* trigonal Ni3SnO5 (space group P-31m, no. 162): r²SCAN+U+rVV10 total magnetic moment per atom 0.00 μB/atom
* monoclinic NiGa (space group C2/m, no. 12): DFT-r2SCAN total magnetic moment per atom 0.00 μB/atom
* cubic ScCoRhSn (space group F-43m, no. 216): DFT-r2SCAN total magnetic moment per atom 0.00 μB/atom
* tetragonal MnTaO4 (space group I41md, no. 109): r²SCAN+U total magnetic moment per atom 0.67 μB/atom
* Fe3Ru3Ag (space group P6/mmm): DFT-r2SCAN total magnetic moment per atom 0.00 μB/atom
* tetragonal Pd5Ag2Si3 (space group P4/mmm, no. 123): DFT-r2SCAN total magnetic moment per atom 0.00 μB/atom
* BaY3Si2 (space group P-1): DFT-r2SCAN total magnetic moment per atom 0.01 μB/atom
* trigonal GaSi2 (space group P-3m1, no. 164): DFT-r2SCAN total magnetic moment per atom 0.00 μB/atom
* tetragonal LiBe2BO4 (space group I-42m, no. 121): DFT-r2SCAN total magnetic moment per atom 0.00 μB/atom
* orthorhombic MnCH3PO3·H2O (space group Pnma, no. 62): r²SCAN+rVV10 total magnetic moment per atom 0.00 μB/atom
* monoclinic Ni4AlSi3 (space group Pm, no. 6): DFT-r2SCAN total magnetic moment per atom 0.00 μB/atom
* monoclinic Y2Zn2O5 (space group C2/m, no. 12): DFT-r2SCAN total magnetic moment per atom 0.00 μB/atom
* cubic perovskite strontium cobaltite (space group Pm-3m, no. 221): DFT-r2SCAN total magnetic moment per atom 0.60 μB/atom; vs experiment: net moment 0.5 μB/atom (on a bulk sample)
* triclinic Mg6CoFe16CrO31N (space group P1, no. 1): DFT-r2SCAN total magnetic moment per atom 0.89 μB/atom
* orthorhombic BaMo2O6 (space group Pnma, no. 62): DFT-r2SCAN total magnetic moment per atom 0.00 μB/atom
* Ta2VO7 (space group P21/c): r²SCAN+U+rVV10 (remark: the magnetic order is undecided) total magnetic moment per atom 0.10 μB/atom
* hexagonal Fe3As (space group P63/mmc, no. 194): DFT-r2SCAN total magnetic moment per atom 2.04 μB/atom
* Sn6Ge (space group C2/c): DFT-r2SCAN total magnetic moment per atom 0.00 μB/atom
* tetragonal Zn2TiTe4 (space group I-4, no. 82): r²SCAN+rVV10 total magnetic moment per atom 0.00 μB/atom
* monoclinic Co2O(PO4) (space group C2/c, no. 15): DFT-r2SCAN total magnetic moment per atom 0.00 μB/atom
* tetragonal Fe2PdS4 (space group P4122, no. 91): r²SCAN+rVV10 total magnetic moment per atom 0.14 μB/atom
* orthorhombic AgCuPtS2 (space group Pmm2, no. 25): r²SCAN+rVV10 total magnetic moment per atom 0.00 μB/atom
* tetragonal Ta2TcO7 (space group I-4m2, no. 119): DFT-r2SCAN total magnetic moment per atom 0.00 μB/atom
* orthorhombic NaSbN2 (space group Pna21, no. 33): DFT-r2SCAN total magnetic moment per atom 0.00 μB/atom
* monoclinic Ga3SbAs2 (space group C2, no. 5): r²SCAN+rVV10 total magnetic moment per atom 0.00 μB/atom
* rhombohedral V2Be17 (space group R-3m, no. 166): DFT-r2SCAN total magnetic moment per atom 0.00 μB/atom
* MgNi5As4 (space group I4/mmm): r²SCAN+rVV10 total magnetic moment per atom 0.00 μB/atom
* monoclinic Ti10In9Ge10 (space group P21, no. 4): DFT-r2SCAN total magnetic moment per atom 0.00 μB/atom
* Sr2HfS4 (space group Pbam): r²SCAN+rVV10 total magnetic moment per atom 0.00 μB/atom
* monoclinic Mn20Al3C6 (space group C2, no. 5): DFT-r2SCAN total magnetic moment per atom 0.00 μB/atom
* orthorhombic SrIn2O4 (strontium indate) (space group Cmcm, no. 63): DFT-r2SCAN total magnetic moment per atom 0.00 μB/atom
* tetragonal Au5SbS4 (space group P4/mmm, no. 123): r²SCAN+rVV10 total magnetic moment per atom 0.00 μB/atom